First-principles data

With r²SCAN+rVV10, we obtain for CdBrCl in P3m1 a formation enthalpy of -1.23 eV atom⁻¹.

Calculations on rhombohedral CaSrO₂ in R-3m, no. 166 with r²SCAN+rVV10 yield a formation enthalpy of -3.13 eV atom⁻¹.

Calculations on TaSeS in P3m1 with r²SCAN+D4 yield a formation enthalpy of -1.08 eV atom⁻¹.

Calculations on LaCuS2 in P21/c with r²SCAN+rVV10 yield a formation enthalpy of -1.71 eV atom⁻¹.

Calculations on tetragonal sodium hexafluorostannate in P4₂/mnm, no. 136 with r²SCAN yield a formation enthalpy of -2.94 eV atom⁻¹.

With r²SCAN, we obtain for monoclinic Sn₂Pt₂Ac in C2/m, no. 12 (without spin polarization) a formation enthalpy of -0.95 eV atom⁻¹.

With r²SCAN, we obtain for orthorhombic molybdenum diarsenide in Cmc2₁, no. 36 a formation enthalpy of -0.24 eV atom⁻¹.

Calculations on tetragonal MnCoSr₂O₆ in P4/mmm, no. 123 with r²SCAN+U yield a formation enthalpy of -2.19 eV atom⁻¹.

With r²SCAN, we obtain for orthorhombic HfAg₂S₃ in Cmce, no. 64 a formation enthalpy of -0.96 eV atom⁻¹.

Calculations on orthorhombic ThCaGe₃ in Cmcm, no. 63 with r²SCAN yield a formation enthalpy of -0.62 eV atom⁻¹.

Calculations on orthorhombic SrBa₂Sb₂ in Pnma, no. 62 with r²SCAN yield a formation enthalpy of -1.25 eV atom⁻¹.

With GGA-PBE, we obtain for orthorhombic Pt₃Ti in Pmmn, no. 59 a formation enthalpy of -0.82 eV atom⁻¹.

With r²SCAN, we obtain for orthorhombic MnDySi in Pnma, no. 62 a formation enthalpy of -0.67 eV atom⁻¹.

With rev-vdW-DF2, we obtain for LiNO3 in R-3c a formation enthalpy of -1.09 eV atom⁻¹. When LiNO3 (R-3c) is measured, the formation enthalpy is -115 kcal/mol.

Calculations on Al4C3 in Fd-3m with r²SCAN yield a formation enthalpy of -0.21 eV atom⁻¹. Experimentally, Al4C3 (R-3m) has a formation enthalpy of -209 kJ/mol (298 K).

With r²SCAN, we obtain for K2Ag2Ca3Br10 in C2/m a formation enthalpy of -1.80 eV atom⁻¹.

With r²SCAN, we obtain for orthorhombic OsRe in Pmma, no. 51 a formation enthalpy of -0.10 eV atom⁻¹.

Calculations on PaIr in Cmcm with r²SCAN yield a formation enthalpy of -0.97 eV atom⁻¹.

Calculations on tetragonal Cu₂DySi₂ in I4/mmm, no. 139 with r²SCAN yield a formation enthalpy of -0.64 eV atom⁻¹.

Calculations on wurtzite gallium(III) phosphide with r²SCAN yield a formation enthalpy of -0.52 eV atom⁻¹. Experimentally, GaP (F-43m) has a formation enthalpy of -103.2 kJ/mol (298 K, tin solution calorimetry).

With rev-vdW-DF2, we obtain for SrSn2Br6 in C2/m a formation enthalpy of -1.25 eV atom⁻¹.

Calculations on rock-salt lanthanum monoselenide in Fm-3m, no. 225 with GGA-PBE yield a formation enthalpy of -1.99 eV atom⁻¹. In the lab, it shows a formation enthalpy of -398.5 kJ/mol, or -2.0651 eV/atom (298 K).

Calculations on orthorhombic Fe₄ErGe₂ in Pnnm, no. 58 with r²SCAN yield a formation enthalpy of -0.30 eV atom⁻¹.

Calculations on tetragonal Pd₂AcP₂ in I4/mmm, no. 139 with r²SCAN yield a formation enthalpy of -1.03 eV atom⁻¹.